Simulation summary

Experiment gives BaTe (Fm-3m) a density of 5.13 g/cm³ (298 K) and a cohesive energy of 707 kJ/mol (heats of formation). r2SCAN+rVV10 predicts that rock-salt barium telluride has a crystallographic density D<sub>x</sub> of 5.10 g/cc and an E<sub>coh</sub> of 4.48 eV atom⁻¹.
DFT (r2SCAN) gives the (100) surface of hollandite KV<sub>4</sub>O<sub>8</sub> an E<sub>surf</sub> of 0.6 J/m².
DFT (r2SCAN) gives Mg2GaSbN4 (space group Pc) an average volume per atom of 13 A^3/atom.
hybrid DFT (HSE06) predicts that CsBaI3 (space group Pnma) has a theoretical smallest direct band-gap energy E<sub>g</sub>,dir of 4.74 eV.
DFT (r2SCAN) gives the samarium rhodium germanide SmRh<sub>2</sub>Ge<sub>2</sub> (space group I4/mmm) a bulk modulus of 141 GPa.
r2SCAN+DMFT at 300 K with a fixed double counting, paramagnetic predicts that intermetallic Mn<sub>2</sub>VGa (space group Fm-3m) (double counting: fixed, bands: r2scan, kelvin: 300) has a DMFT-calculated electronic gap of the paramagnet of 0.0 eV, a DMFT long-time local moment along one axis in the paramagnetic state, maximum over sites of 0.98 Bohr magnetons and a maximum instantaneous local moment along a single axis (DMFT) of 2.36 Bohr magnetons.
hybrid DFT (HSE06) predicts that the barium zinc phosphide Ba<sub>2</sub>ZnP<sub>2</sub> (space group Ibam) has a theoretical band-gap energy of 1.2 eV.
DFT (r2SCAN) gives the (51-1) surface of intermetallic YAu<sub>3</sub>Ga<sub>2</sub> (space group C2/m) a work function of 4.3 eV.
Experimentally, Mg2FeH6 (Fm-3m) has a volume of 7.38 Å³/atom (diffraction). DFT (r2SCAN) predicts that magnesium iron hexahydride (space group Fm-3m) has an average volume per atom of 7 A^3/atom.
PBEsol+DMFT at 600 K, paramagnetic predicts that LiMo2O4 (space group Imma) has a maximum instantaneous local moment along a single axis (DMFT) of 2.21 Bohr magnetons, a DMFT long-time local moment along one axis in the paramagnetic state, maximum over sites of 1.69 Bohr magnetons and a theoretical energy gap of the paramagnetic state from dynamical mean-field theory of 0.0 eV.
DFT (r2SCAN) gives clinopyroxene cobalt metagermanate a formation energy per atom of -1.5 eV atom⁻¹.
DFT (r2SCAN) gives AgCrTiS4 (space group I212121) a maximum local magnetic moment of 2.76 Bohr magnetons, a net magnetization of 0.00 T and a ferromagnetic stabilization energy relative to the lowest competing magnetic order of -6 meV per magnetic atom.
DFT (r2SCAN) gives the strontium palladium phosphide Sr<sub>4</sub>Pd<sub>3</sub>P (space group Pmm2) an average volume per atom of 27 A^3/atom.
DFT (r2SCAN) predicts that the cobalt aluminum silicide Co<sub>3</sub>Al<sub>3</sub>Si<sub>4</sub> (space group Im-3m) has a shear modulus of 62 GPa and a Young's modulus of elasticity of 166 GPa.
r2SCAN+rVV10 gives cristobalite-type BPO4 (space group I-4) a net spin moment of 0.0 μ_B/atom.
DFT-LDA gives K3OBr (space group Pm-3m) (compare: mixture) a DFT-LDA atomic volume of 25.62 A^3/atom and a LDA formation energy of -1.474 eV atom⁻¹.
PBEsol+DMFT at 600 K, paramagnetic gives Ti3VGa2N2 (space group P3m1) a mass enhancement m*/m from DFT+DMFT of 1.27, a DMFT electronic specific heat coefficient per formula unit of 15.8 mJ/(mol K²), an instantaneous on-site magnetic moment m<sub>inst</sub> (DMFT) of 1.92 Bohr magnetons, a long-time μ<sub>loc</sub> (DMFT) of 0.40 Bohr magnetons and a DMFT-calculated electronic gap of the paramagnet of 0.0 eV.
DFT (r2SCAN) predicts that the gadolinium indium oxide Gd<sub>3</sub>InO<sub>6</sub> (space group R-3) has a theoretical band-gap energy of 3.9 eV.
DFT (r2SCAN) gives the strontium nickel silicide Sr<sub>2</sub>Ni<sub>3</sub>Si<sub>2</sub> (space group Pmma) a formation energy per atom of -0.5 eV atom⁻¹.
In experiments on ZnSnP2 (I-42d), the band gap is 1.45 eV (298 K). hybrid DFT (HSE06) predicts that chalcopyrite-type zinc tin phosphide has a theoretical smallest direct band-gap energy E<sub>g</sub>,dir of 1.68 eV and a theoretical band-gap energy (incl. SOC) of 1.65 eV.
HSE06+D3 gives CsC<sub>2</sub>NS<sub>2</sub>O<sub>4</sub>F<sub>6</sub> (space group C2/c) a theoretical smallest direct band-gap energy E<sub>g</sub>,dir of 8.02 eV, a crystallographic density D<sub>x</sub> of 2.59 g/cc and a ΔE vs. competing phases of 226 meV/atom.
DFT (r2SCAN) gives UIn3 (space group Pm-3m) a net spin moment of 0.0 μ_B/atom.
hybrid DFT (HSE06) gives Cu<sub>2</sub>HgGeSe<sub>2</sub>S<sub>2</sub> (space group C2) a theoretical smallest direct band-gap energy E<sub>g</sub>,dir of 0.76 eV and a theoretical band-gap energy (incl. SOC) of 0.74 eV.
r2SCAN+rVV10 gives HgCdTeSe (space group R3m) a formation energy per atom of -0.4 eV atom⁻¹.
r2SCAN+rVV10 predicts that Hg<sub>2</sub>SiSe<sub>2</sub>S<sub>2</sub> (space group C2) has a bulk modulus of 40 GPa.
DFT (r2SCAN) gives the calcium nickel silicide Ca<sub>2</sub>NiSi (space group Amm2) a crystallographic density D<sub>x</sub> of 2.95 g/cc, a ΔE vs. competing phases of 73 meV/atom, an E<sub>coh</sub> of 3.78 eV atom⁻¹ and a density of states at the Fermi level of 0.36 per eV per atom.
DFT (r2SCAN) gives sodium indate (space group R-3m) a formation energy per atom of -1.9 eV atom⁻¹.
DFT (r2SCAN) gives the (10-11) surface of Pb4Hf3TeO13 (space group R3m) (remark: may be polar) an E<sub>surf</sub> of 1.0 J/m².
DFT (r2SCAN) gives the niobium gallium carbide Nb<sub>4</sub>GaC<sub>2</sub> (space group Cmcm) a bulk modulus of 224 GPa.
r2SCAN+U+rVV10 predicts that CoC4H2O4·3H2O (space group P-1) has a bulk modulus of 36 GPa.
Measurements on PdAu3 (alloy, Fm-3m) find a formation enthalpy of -32 kJ/mol, or -0.082 eV/atom (298 K, direct reaction calorimetry). RPBE predicts that PdAu3 (space group I4/mmm) (compare: elements) has a RPBE equilibrium volume of 17.74 A^3/atom and a RPBE formation energy of -0.079 eV atom⁻¹.
r2SCAN+U gives the iridium vanadium oxide IrVO<sub>5</sub> (space group Pnma) an average volume per atom of 15 A^3/atom.